ordered LiAl₀.₅Ga₀.₅Te₂ (I-4, No. 82) was studied in DFT (r2SCAN) (remark: doubtful: it includes the strain energy of another functional's geometry), where its E_form equals -0.8 eV/atom.

NbWC (P4/nmm) was studied in DFT (PBEsol), where its atomic volume equals 13 A^3/atom.

Pt₂Al₃ (P-3m1, No. 164) (+3% equibiaxial strain in (0001), other strain components zero) was studied in DFT (PBEsol), where its avg. NN distance r_NN equals 2.542 Å, its shortest Al–X distance (X in the first shell) equals 2.518 Å and its maximum first-shell Al–neighbour separation r_max equals 3.093 Å.

Within DFT (PBEsol), ZrMoC (I4₁md, No. 109) is found to have an electronic density of states near the Fermi level (within about 0.2 eV) of 0.577 states/eV per atom, a directionally averaged bare plasma frequency of 2.751 eV, a Drude ħω_p (ab-plane component) of 2.994 eV, a Drude plasma frequency for light polarized along c of 2.184 eV, a direction-averaged resistivity scaling figure of merit (ρ_0λ) of 17.50 10⁻¹⁶ Ω m² and an in-plane ρ_0 × λ (⊥ c) of 15.44 10⁻¹⁶ Ω m².

4H-metallic silver (initial space group P63/mmc) was studied in MACE-MPA-0 (machine-learned potential), where its structural energy difference ΔE relative to the fcc phase equals 1.01 meV/atom.

c-boron monoarsenide (+3% [111] uniaxial strain) was studied in HSE06@PBE, where its theoretical minimum direct band gap equals 3.516 eV. When unstrained BAs (zinc blende, F-43m) is measured, the smallest direct gap is 4.12 eV (300 K, spectroscopic ellipsometry).

Within GW (G₀W₀@PBE), BaMg₂Sb₂ (P-3m1, No. 164) (external pressure of 1.5 GPa) is found to have a theoretical minimum direct band gap of 2.149 eV.

Within DFT (PBE), fcc calcium metal is found to have an electronic density of states near the Fermi level (within about 0.4 eV) of 1.188 states/eV per atom.

Within TPSS, GaBAs₂ (P-4m2, No. 115) (remark: doubtful: the cell and its end members may not have kept one structure) is found to have a GaAs–BAs mixing energy (F-43m endmembers as reference) of 186.6 meV/atom.

Within DFT (LDA), B2AsN (P-4m2) is found to have a shear modulus (VRH average) of 183.6 GPa, an isotropic Young's modulus in the Voigt–Reuss–Hill (VRH) scheme of 429.4 GPa, a highest zone-center phonon frequency of the computed cell of 953.3 1/cm, a BN–BAs mixing energy (F-43m endmembers as reference) of 722.8 meV/atom, a Hill-averaged Poisson ratio of 0.170 and an aggregate compressional wave velocity V_P of 9.653 km s⁻¹.

Within DFT (PBEsol), ordered Sr₀.₇₅Ca₀.₂₅Te (Pm-3m, No. 221) is found to have a polycrystalline shear wave velocity of 2.161 km s⁻¹ and an elastic Debye temperature θ_D of 218.4 K.

AgAl (P-3m1) was studied in DFT (PBEsol), where its ρ × λ parallel to the c axis equals 16.12 10⁻¹⁶ Ω m².